{"compound": "trigonal InGaAlN3", "space_group": "P3m1", "method": "PBEsol", "volume [A^3/atom]": 12}
{"compound": "tetragonal LaBiAl2O6", "space_group": "P4_2/mcm", "system": "pressurized to 4 GPa", "method": "PBEsol", "cell parameter a [Å]": 5.274, "cell length c [Å]": 7.572, "ρ_calc [g/cm3]": 7.851, "average distance from each atom to its closest neighbor [Å]": 2.003, "shortest La nearest-neighbour distance [Å]": 2.464, "d_max from La to its first coordination shell [Å]": 2.864}
{"compound": "Hf2GeSiO8", "space_group": "Cmm2", "method": "PBEsol", "transverse elastic wave velocity in the polycrystal [km s⁻¹]": 4.005, "Debye temperature from elastic wave velocities [K]": 606.3}
{"compound": "trigonal GaBP2", "space_group": "P3m1", "system": "+2% equibiaxial strain in (0001), other strain components zero", "method": "SevenNet-0 (machine-learned potential)", "lowest optical-branch frequency at the BZ center (negative for an imaginary mode) [cm⁻¹]": 137.9}
{"compound": "NaCl (sodium chloride)", "system": "with the lattice vectors of NaBr", "experimental value": "unstrained NaCl (Fm-3m): electronic permittivity 2.32 (squared refractive index extrapolated from visible to infinite wavelength); unstrained NaCl (halite, Fm-3m): refractive index 1.49 (at 10600 nm)", "method": "PBE+D3", "⟨ε∞⟩": 2.376, "orientationally averaged refractive index in the long-wavelength limit": 1.542, "double refraction (ne − no)": 0.000}
{"compound": "GaN (gallium nitride)", "method": "GFN1-xTB (tight binding)", "lowest optical-branch frequency at the BZ center (negative for an imaginary mode) [cm⁻¹]": 97.09}
{"compound": "rhombohedral Ta3Se8", "space_group": "R-3", "method": "MACE-MPA-0 (machine-learned potential)", "G_VRH [GPa]": 23.14, "E_Hill [GPa]": 56.51, "C11 [GPa]": 64.36, "C12 [GPa]": 24.33, "C13 [GPa]": 19.20, "C33 [GPa]": 51.96}
{"compound": "orthorhombic GeSi2O6", "space_group": "C222", "system": "pressurized to 12 GPa", "method": "rigid-ion Morse (force field)", "volume [A^3/atom]": 14}
{"compound": "orthorhombic ScPb2TaO6", "space_group": "Amm2", "method": "PBEsol", "remark": "doubtful", "electron effective mass [m_e]": 0.34}
{"compound": "monoclinic Ga5AlAs6", "space_group": "Cm", "system": "+1% biaxial strain parallel to (001)", "method": "vdW-DF-cx", "electron effective mass [m_e]": 0.04}
{"compound": "monoclinic MnSbO3", "space_group": "C2/c", "system": "FM state", "method": "PBEsol+U", "largest local magnetic moment (spin contribution) [μB]": 4.102}
{"compound": "rhombohedral Pt4Au3", "space_group": "R3m", "system": "+2% [0001] uniaxial strain", "method": "LDA", "cell parameter a [Å]": 2.769, "cell length c [Å]": 49.59, "ρ_calc [g/cm3]": 20.75, "average distance from each atom to its closest neighbor [Å]": 2.769, "shortest Pt nearest-neighbour distance [Å]": 2.769, "d_max from Pt to its first coordination shell [Å]": 2.872}
{"compound": "zinc-blende cadmium sulfide", "system": "+3% biaxial strain parallel to (001)", "experimental value": "unstrained CdS (F-43m): volume 24.81 Å³/atom (diffraction)", "method": "CHGNet 0.3.0 (machine-learned potential)", "volume [A^3/atom]": 27}
{"compound": "VFeSb", "space_group": "F-43m", "method": "PBE+U", "B0 [GPa]": 155}
{"compound": "tetragonal BaSrTi2O6 (BST50)", "space_group": "P4/mmm", "system": "+0.75% [001] uniaxial strain", "method": "PBE", "volume [A^3/atom]": 13}
{"compound": "L12 PtAu3", "method": "PET-OMAD-S (machine-learned potential)", "G_VRH [GPa]": 27.72, "E_Hill [GPa]": 79.26, "C11 [GPa]": 211.3, "C12 [GPa]": 175.4, "C44 [GPa]": 37.15, "Hill-averaged Poisson ratio": 0.429}
{"compound": "hexagonal Li2CdGe", "space_group": "P-6m2", "method": "r2SCAN", "ΔHf [eV atom⁻¹]": 0.2}
{"compound": "orthorhombic CuGaO2 (copper gallium oxide)", "space_group": "Cmmm", "system": "Cmmm starting geometry, form 1", "experimental value": "CuGaO2 (delafossite): optical gap 3.6 eV (direct absorption edge)", "method": "PBE+D4", "calculated bandgap energy [eV]": 0.0}
{"compound": "tetragonal Sr2ZrRuO6", "space_group": "I4/m", "system": "-4.5% biaxial strain parallel to (001)", "method": "HSE06", "net magnetization [Bohr magnetons per atom]": 0.2}
{"compound": "orthorhombic PtCoNiSi6", "space_group": "Imm2", "method": "MACE-MPA-0 (machine-learned potential)", "lowest optical-branch frequency at the BZ center (negative for an imaginary mode) [cm⁻¹]": 77.26}
{"compound": "NbCoTe2", "system": "2D form, in-plane strain: -1%, biaxial", "method": "PBEsol", "ΔE vs. the undeformed cell [meV/atom]": 2.187, "average in-plane stress (tensile positive) [N/m]": -1.176}
{"compound": "monoclinic ordered AlP0.5As0.5", "space_group": "Pm", "system": "+1.6% [010] uniaxial strain, lateral dimensions fixed", "method": "PBE", "remark": "without LO-TO splitting", "highest Γ-point phonon frequency [cm⁻¹]": 415}
{"compound": "Hf2ZrSi3N8", "space_group": "P1", "method": "optB88-vdW", "electron effective mass [m_e]": 1.08}
{"compound": "chalcopyrite magnesium silicon phosphide", "system": "+0.8% [001] uniaxial strain", "method": "SCAN", "electron effective mass [m_e]": 0.35}